Simulation summary

At the DFT (PBEsol) level, Al2 In1 Mg3 Y6 in Immm (remark: without LO-TO splitting) shows a maximum zone-center phonon frequency (no LO-TO splitting) of 253 cm-1.
According to DFT (PBEsol), Li2 Na2 O4 Sn1 in C2/m has a cell volume per atom of 11.9 Å3/atom.
According to hybrid DFT (HSE06), SrAgLiSi2 in I-4m2 (on the lattice of SrAgCuSi2) has a calculated band-gap energy of 0.00 eV.
At the hybrid DFT (HSE06) level, Al1 As1 H1 Na1 in P63mc (under 6 GPa) shows a calculated direct gap Eg,dir of 3.633 eV.
At the DD-r2SCANH level, Hf1 O8 Sn3 in P-4m2 shows a calculated direct gap Eg,dir of 5.478 eV.
At the rVV10 level, O5 Se1 Y2 in Aem2 shows an electron effective mass of 1.85 m_0.
According to HISS, Ti3NbC2N2 in P4mm (on the lattice of Ti3VC2N2) has a mean density of states in a window of roughly ±0.2 eV centred on EF of 0.266 states/eV per atom.
At the DFT (r2SCAN) level, Ga6 In1 P7 in R3m shows a cell volume per atom of 21.0 Å3/atom.
According to DFT (r2SCAN), Ag1 Li2 Y3 in P4/mmm has a ρab (phonon-limited, 300 K) of 25.07 μΩ-cm, a phonon-limited resistivity along the c axis at room temperature of 40.90 μΩ-cm, a total EPC strength λ of 0.326 and an electronic mean free path ℓ at room temperature of 5.638 nm.
At the r2SCAN+D3(BJ) level, ordered K0.5Rb0.5TlO in Cm ((010) plane strained biaxially by -2.4%, remaining dimensions unchanged) shows a strain energy of 5.744 meV per atom and a mean in-plane stress (negative in compression) of -1.709 GPa.
At the DFT (PBEsol) level, ordered CoAlSn0.5Si0.5 in Imma shows a K0 of 126 GPa.
According to GW (G0W0 from r2SCAN), rubidium hexafluorotantalate(V) in Fm-3m (+3% [111] uniaxial strain, lateral dimensions fixed) has a calculated direct gap Eg,dir of 11.38 eV.
Measurements on Al1 K1 O4 Si1 (P63) find a volume of 14.32 Å³/atom (diffraction). At the PBEsol+D3(BJ) level, Al1 K1 O4 Si1 in I-4 shows a cell volume per atom of 15.1 Å3/atom.
According to PET-MAD-S 1.6 (machine-learned potential), Mg2SnGeP4 in I-4 has an E_form of -0.40 eV per atom.
According to HSE06+D3(BJ), ordered InTe0.25Se0.25S0.5 in R3m has an E_form of -0.57 eV per atom.
According to DFT (r2SCAN), Ag2 Al2 O1 S3 in Pc has a harmonic average of the effective mass of holes over crystal directions of 1.079 m_0, a max. Γ phonon freq. (computed cell) of 849.4 cm-1 and an enthalpy of mixing ΔH_mix from the Pna21 end members AgAlO2 and AgAlS2 of 16.95 meV per atom.